Simulation summary

| Crystal | Symmetry | Case | Method | Remark | Result | expt. |
|---|---|---|---|---|---|---|
| Rh4NiCu | P3m1 | - | r2SCAN meta-GGA | - | density of states within about 0.2 eV of the Fermi level 1.071 states/eV per atom; spin polarisation near the Fermi level -18.03 %; largest spin moment on one atom 1.015 μB | - |
| Al4MnPd5 | P4/mmm | - | MS-B86bl | not the ground state; doubtful | density of states within about 0.2 eV of the Fermi level 0.376 states/eV per atom | - |
| Hf2CTe | P63/mmc | - | r2SCAN meta-GGA | - | density of states within about 0.2 eV of the Fermi level 0.196 states/eV per atom; shear modulus (Hill average) 105.2 GPa; Young's modulus (Hill average) 256.7 GPa; elastic constant C11 278.9 GPa; elastic constant C12 80.85 GPa; elastic constant C13 90.31 GPa | - |
| TaNb2Cr4Mo | Pmmm | - | optB86b-vdW | - | density of states within about 0.2 eV of the Fermi level 0.678 states/eV per atom | - |
| TaMo2W3Al2 | C2 | -1.5% biaxial strain in the (001) plane | DFT-LDA | - | density of states within about 0.2 eV of the Fermi level 0.300 states/eV per atom | - |
| Ta4ZrFe5 | P4/mmm | at 6 GPa | N12 | - | density of states within about 0.2 eV of the Fermi level 0.813 states/eV per atom; spin polarisation near the Fermi level 68.28 %; largest spin moment on one atom 0.987 μB | - |
| L12 Fe3Ga | Pm-3m | +2% uniaxial strain along [110] | r2SCAN meta-GGA | - | density of states within about 0.2 eV of the Fermi level 0.403 states/eV per atom; mean Fermi velocity 3.653 10⁵ m/s; spin polarisation near the Fermi level -38.47 %; largest spin moment on one atom 2.608 μB; energy relative to the unstrained cell 1.496 meV/atom; uniaxial stress, positive in tension 1.853 GPa | unstrained Fe3Ga (Fm-3m): ordered moment 1.5 μB (for Fe, 298 K, site A) |
| vanadium digermanide | P6222 | +2% biaxial strain in the (0001) plane, other dimensions held | DFT (PBEsol) | doubtful: the average over energy may be far from the value at the Fermi level itself, and can even change the other way | density of states within about 0.2 eV of the Fermi level 0.621 states/eV per atom | - |
| FeCo4Sn5 | P4/mmm | on the lattice of FeCo4Al5 | r2SCAN meta-GGA | - | density of states within about 0.2 eV of the Fermi level 0.649 states/eV per atom | - |
| CaTiH4 | R-3m | on the lattice of SrTiH4 | HISS | - | density of states within about 0.2 eV of the Fermi level 0.177 states/eV per atom; shear modulus (Hill average) 49.32 GPa; Young's modulus (Hill average) 112.5 GPa; elastic constant C11 110.3 GPa; elastic constant C12 25.00 GPa; elastic constant C13 17.63 GPa | - |
| scandium dioxide | P42/mnm | - | r2SCAN meta-GGA | - | density of states within about 0.2 eV of the Fermi level 1.306 states/eV per atom; energy relative to the C2/m structure 474.8 meV/atom | - |
| NiPtBi3 | P21/m | -0.75% uniaxial strain along [001] | DFT (PBEsol) | - | density of states within about 0.2 eV of the Fermi level 0.523 states/eV per atom; energy relative to the unstrained cell 0.269 meV/atom; uniaxial stress, positive in tension -0.345 GPa | - |
| Y3Pd2In3 | P-62m | -0.8% biaxial strain in the (0001) plane | DFT (PBEsol) | - | density of states within about 0.2 eV of the Fermi level 0.617 states/eV per atom; energy relative to the unstrained cell 1.260 meV/atom; mean in-plane stress, positive in tension -0.982 GPa | - |
| Cu2Ga3Sn | Cmmm | - | DFT (PBEsol) | - | density of states within about 0.2 eV of the Fermi level 0.390 states/eV per atom | - |
| La2Bi | I4/mmm | on the lattice of La2Sb | DFT (PBEsol) | - | density of states within about 0.2 eV of the Fermi level 1.355 states/eV per atom | - |
| Nb2Ge3 | C2/m | - | DFT (PBEsol) | - | density of states within about 0.2 eV of the Fermi level 0.320 states/eV per atom | - |
| rhombohedral BaBiO3 | R-3 | - | DFT (PBEsol) | - | density of states within about 0.2 eV of the Fermi level 0.098 states/eV per atom | - |
| La2Fe2O3S2 | I4/mmm | spins ferromagnetic | r2SCAN meta-GGA | - | density of states within about 0.2 eV of the Fermi level 0.234 states/eV per atom; spin polarisation near the Fermi level -99.99 %; largest spin moment on one atom 3.320 μB | La2Fe2O3S2 (anti-Sr2MnO2Mn2Sb2 type, tetragonal, I4/mmm): ordered moment 3.3 μB (for Fe, 1.8 K, neutron powder diffraction) |
| Ti4N3 | R-3m | - | rev-vdW-DF2 | - | density of states within about 0.2 eV of the Fermi level 0.577 states/eV per atom | - |
| RhPtAgAl | F-43m | at 15 GPa | DFT-LDA | - | density of states within about 0.2 eV of the Fermi level 0.562 states/eV per atom; mean Fermi velocity 4.504 10⁵ m/s | - |
| MgTaCo2 | Fm-3m | - | N12 | - | density of states within about 0.2 eV of the Fermi level 0.658 states/eV per atom; mean Fermi velocity 3.048 10⁵ m/s; spin polarisation near the Fermi level 39.04 %; largest spin moment on one atom 0.489 μB | - |
| Rh7Au | Fm-3m | - | r2SCAN meta-GGA | - | density of states within about 0.2 eV of the Fermi level 1.514 states/eV per atom; shear modulus (Hill average) 123.0 GPa; Young's modulus (Hill average) 318.9 GPa; elastic constant C11 382.5 GPa; elastic constant C12 200.8 GPa; elastic constant C44 150.6 GPa | - |
| TlInSe | C2/m | - | DFT-LDA | - | density of states within about 0.2 eV of the Fermi level 0.191 states/eV per atom | - |
| TiCr2S6 | C2/m | - | r2SCAN+SOC | - | density of states within about 0.2 eV of the Fermi level 0.404 states/eV per atom; largest spin moment on one atom 2.720 μB; largest orbital moment on one atom, in size 0.018 μB | - |